DFT results

formula	symmetry	case	method	result	lab value
indium antimonide	Pmma	-	r²SCAN+rVV10	shear modulus 16 GPa; elastic modulus 43 GPa	InSb (F-43m): shear modulus = 22.1 GPa (isotropic average of measured elastic constants); InSb (zincblende, F-43m): Young's modulus = 61.9 GPa (isotropic polycrystal average)
Cr5Si3	I4/mcm	(001) surface	r2SCAN meta-GGA	electron work function 4.19 eV	-
LaAg5In2	P21/m	-	r2SCAN meta-GGA	atomic volume 21.2 Å³/atom	-
triclinic sodium copper trifluoride	-	element: Na	r2SCAN meta-GGA	avg. E_bind per Na atom 5.04 eV; average potential vs. Na metal for complete Na removal 5.04 V; volume expansion on Na insertion, relative to the empty host 28.0 %; ΔE vs. competing phases (all Na extracted) 6 meV/atom; specific energy as a positive electrode material in sodium cells 941 Wh/kg	-
HfZrO2	P-6	-	r2SCAN meta-GGA	total magnetic moment per atom 0.00 μB/atom	-
Ta2VN5	P21/c	-	r²SCAN+rVV10	atomic volume 12.1 Å³/atom	-
SrTiTeO5	P-1	-	the learned potential PET-MAD, at its own relaxed structure and not DFT's	equilibrium volume predicted by a machine-learned interatomic potential 14.58 Å³/atom; ML-potential energy of formation for structures optimised with the same potential -2.540 eV/atom; ML-potential decomposition energy (negative if stable, all structures relaxed with the same potential) 34 meV/atom	-
Ge2Sb	R-3m	-	r2SCAN meta-GGA	theoretical bandgap 0.16 eV	-
BaU2O6	P4/mmm	-	r²SCAN+U	D_calc 7.42 g cm⁻³; signed distance to the hull of all other phases (positive above) 9 meV/atom	-
Ca2LaTi2N5	I4/mmm	-	r2SCAN meta-GGA	total magnetic moment per atom 0.00 μB/atom	-
Bi2NiHfO6	R3	-	r²SCAN+U+rVV10	D_calc 8.20 g cm⁻³; signed distance to the hull of all other phases (positive above) 110 meV/atom	-
FeRu2	Cmcm	-	r2SCAN meta-GGA	shear modulus 131 GPa; elastic modulus 335 GPa	-
YMnC2	Amm2	-	DFT (PBEsol)	total magnetic moment per atom 0.00 μB/atom	-
GaZrO4	C2/m	-	r2SCAN meta-GGA	enthalpy of formation -2.66 eV/atom	-
Mn2Pd2ZnAl	P4/mmm	-	r2SCAN meta-GGA	atomic volume 14.6 Å³/atom	-
HfZr3O8	P-1	-	r2SCAN meta-GGA	bulk elastic modulus 193 GPa	-